DFT results

Formula  Space group  Case  lab value  Functional  Remark  Result
Gd2BiO2  I4/mmm  +0.5% uniaxial strain along [001]  -  MACE-MPA-0 (machine-learned potential)  without LO-TO splitting  top zone-centre optical mode 499 cm^-1
Pb3Sn2SeTe4  R-3m  -  -  DFT (PBEsol)  -  lowest optical phonon frequency at Γ (imaginary shown as negative) 33.26 cm^-1
orthorhombic ordered W₀.₂₅Mo₀.₇₅Te₂  Imm2, #44  +1.5% equibiaxial strain in (010)  -  SOGGA  -  calculated E_gap 0.65 eV
cubic MgNbCuNi  F-43m, #216  lattice parameters set to MgNbIrNi values  -  DFT-LDA  -  total magnetic moment per atom 0.00 Bohr magnetons per atom
D019 MoIr₃  -  +0.75% equibiaxial strain in (0001)  unstrained MoIr3 (MgCd3 type, P63/mmc): a = 5.487, c = 4.385 Å  r2SCAN meta-GGA  -  unit-cell edge length a 5.545 angstrom; c-axis lattice parameter 4.366 angstrom; crystallographic density Dx 19.22 g/cm3; average nearest-neighbor distance 2.706 angstrom; minimum first-shell distance around Ir 2.705 angstrom; longest Ir–X distance (X = first-shell neighbor) 2.776 angstrom
orthorhombic ordered In₀.₂₅Ga₀.₇₅As  Pmm2, #25  +0.5% equibiaxial strain in (010)  -  HSE06 hybrid DFT  -  volume per atom 24.4 Å3/atom
orthorhombic La₃In₂  Immm, #71  -3.6% equibiaxial strain in (010)  -  r2SCAN meta-GGA  -  unit-cell edge length a 5.136 angstrom; b-axis lattice constant 7.645 angstrom; c-axis lattice parameter 7.833 angstrom; crystallographic density Dx 6.979 g/cm3; average nearest-neighbor distance 3.134 angstrom; minimum first-shell distance around In 2.982 angstrom
fluorite-type CoSi₂  -  -  volume 12.87 Å³/atom (diffraction)  PET-OMAD-S (machine-learned potential)  -  volume per atom 12.5 Å3/atom
CoNi5  P2/m  -  -  r2SCAN meta-GGA  -  unit-cell edge length a 3.486 angstrom; b-axis lattice constant 3.479 angstrom; c-axis lattice parameter 5.507 angstrom; crystallographic density Dx 9.238 g/cm3; average nearest-neighbor distance 2.451 angstrom; mean interatomic distance between cobalt and its 12 nearest neighbouring atoms 2.457 angstrom
K2TlAsCl6  R3  -  -  DFT (PBEsol)  -  Debye temperature (elastic) 155.5 K
rhombohedral Li₅Cl₄F  R-3m, #166  -  -  r2SCAN meta-GGA  -  orientationally averaged effective hole mass (harmonic average) 1.462 m_e
TiSiO4  I-4  -1.5% biaxial strain in the (001) plane  -  MS-B86bl  -  volume per atom 20.4 Å3/atom